Computed values

Formula & Symmetry & Functional & Remark & K$_0$ [GPa] & measured \\
\hline
NiTa$_3$ & P4/mmm & PBEsol & - & 213 & - \\
YLa$_2$F$_3$Br$_6$ & C2/m & HSE06+D3(BJ) & - & 24 & - \\
Mg4Au2In & R-3m & PET-MAD-S 1.6 (machine-learned potential) & - & 63 & - \\
Al$_3$GaIn$_4$As$_8$ & I-4m2 & PET-MAD-S 1.6+D3(BJ) (machine-learned potential) & - & 64 & - \\
CuTi$_2$ & P2$_1$/m & PBEsol & - & 132 & - \\
VRuCo2 & P4/mmm & PBEsol & - & 286 & - \\
LaAgZnAl2 & I-4m2 & PBEsol & - & 82 & - \\
NiGa2O4 & P-3m1 & r2SCAN+rVV10 & - & 119 & - \\
MnIrCaSi$_2$ & I-4m2 & HSE06 & - & 91 & - \\
Cu3SbTeS3 & R3m & SevenNet-0 (machine-learned potential) & - & 57 & - \\
GaAlLa$_2$O$_6$ & R-3 & PET-OMat-S (machine-learned potential) & doubtful: the cell is unstable against strain in DFT & 171 & - \\
antifluorite Rh$_2$As & - & PET-OMAD-S (machine-learned potential) & - & 192 & - \\
SnCoSi & P2$_1$/m & MACE-MPA-0 (machine-learned potential) & - & 81 & - \\
CuBaGe & P6$_3$/mmc & PET-MAD-S 1.6 (machine-learned potential) & - & 50 & - \\
Rh$_2$RuTa & P4/mmm & MACE-MPA-0 (machine-learned potential) & - & 284 & - \\
In$_2$LiPtTi$_2$ & P-6m2 & PBEsol & - & 115 & - \\
palladium ditelluride (PdTe$_2$) & P-3m1 & PET-OMAD-S (machine-learned potential) & - & 76 & bulk modulus = 59 GPa (trigonal layered CdI2-type, powder, 300 K, high-pressure XRD) \\
Zr$_4$Si$_3$Ge & Pm & PET-MAD-S 1.6 (machine-learned potential) & - & 124 & - \\
FeLu$_3$Sb & Pm-3m & optB88-vdW & - & 63 & - \\
Be$_4$CsP$_3$ & P4/mmm & MACE-MPA-0 (machine-learned potential) & - & 59 & - \\
LaInSe2 & P21 & PBE0 & - & 26 & - \\
PbSn$_2$Si & I-42d & PBEsol & - & 45 & - \\
Cu$_4$Rh & I4/m & MACE-MPA-0 (machine-learned potential) & - & 152 & - \\
Sc3InAlN5 & R3m & PBEsol & - & 213 & - \\
RuWTa$_2$ & F-43m & PBEsol & - & 269 & - \\
Hf$_4$CN & I-4m2 & PET-OMAD-S (machine-learned potential) & - & 163 & - \\
AlIn$_3$AsSb$_3$ & Amm2 & PBEsol & - & 48 & - \\
PdNbZr$_2$ & P4/mmm & PBEsol & - & 141 & - \\
Li$_2$RbSbBr$_6$ & R-3 & PBEsol & - & 13 & - \\
Cu$_2$Na & Fd-3m & HISS & - & 53 & - \\
AlIn$_4$Sb$_5$ & R3m & r2SCAN & - & 46 & - \\
NbAg$_3$Se$_2$Te$_2$ & Cmm2 & HSE06 & - & 19 & - \\